crystal	space group	system	method	result	measured
orthorhombic Mo4IrPt3	No. 38	-	r2SCAN	lattice parameter a 2.735 angstrom; lattice parameter b 8.931 angstrom; c-axis length 9.833 angstrom; theoretical density 16.06 g cm⁻³; average nearest-neighbor distance ⟨d_NN⟩ 2.724 angstrom	-
3R-WS2	R3m	-	r2SCAN+rVV10	lattice parameter a 3.172 angstrom; c-axis length 18.71 angstrom; theoretical density 7.576 g cm⁻³; average nearest-neighbor distance ⟨d_NN⟩ 2.407 angstrom	a = 3.158, c = 18.49 Å (3R), density 7.73 g/cm³ (3R)
trigonal ordered In0.5Ga0.5P0.25As0.75	No. 156	at 2 GPa	HSE06	lattice parameter a 4.076 angstrom; c-axis length 13.51 angstrom; theoretical density 5.340 g cm⁻³; average nearest-neighbor distance ⟨d_NN⟩ 2.472 angstrom; shortest As–X distance (X in the first shell) 2.437 angstrom; distance from arsenic to the furthest atom in its first coordination sphere 2.616 angstrom	-
G-phase MnAl12	-	-	PBEsol	lattice parameter a 7.421 angstrom; theoretical density 3.078 g cm⁻³; average nearest-neighbor distance ⟨d_NN⟩ 2.648 angstrom	a = 7.5 Å (1/0 cubic approximant)
LaScO3	P-6m2	-	r2SCAN	lattice parameter a 5.979 angstrom; c-axis length 3.011 angstrom; theoretical density 4.131 g cm⁻³; average nearest-neighbor distance ⟨d_NN⟩ 2.221 angstrom; mean Sc–neighbor distance (6 nearest neighbors) 2.174 angstrom	LaScO3 (perovskite, Pnma): density 5.786 g/cm³ (from unit-cell volume)
rhombohedral La6MoO12	No. 148	at 2 GPa	r2SCAN	lattice parameter a 10.24 angstrom; c-axis length 9.887 angstrom; theoretical density 6.216 g cm⁻³; average nearest-neighbor distance ⟨d_NN⟩ 2.181 angstrom; shortest Mo–X distance (X in the first shell) 1.943 angstrom; distance from molybdenum to the furthest atom in its first coordination sphere 1.943 angstrom	-
tetragonal Ti2VAu	No. 123	-	r2SCAN	lattice parameter a 3.159 angstrom; c-axis length 6.335 angstrom; theoretical density 9.026 g cm⁻³; average nearest-neighbor distance ⟨d_NN⟩ 2.704 angstrom	-
β-krypton difluoride	-	-	r2SCAN+rVV10	lattice parameter a 4.481 angstrom; c-axis length 5.732 angstrom; theoretical density 3.515 g cm⁻³; average nearest-neighbor distance ⟨d_NN⟩ 1.900 angstrom; shortest Kr–X distance (X in the first shell) 1.900 angstrom; distance from krypton to the furthest atom in its first coordination sphere 1.900 angstrom	a = 4.585, c = 5.827 Å (193 K); KrF2 (tetragonal): density 3.24 g/cm³ (298 K)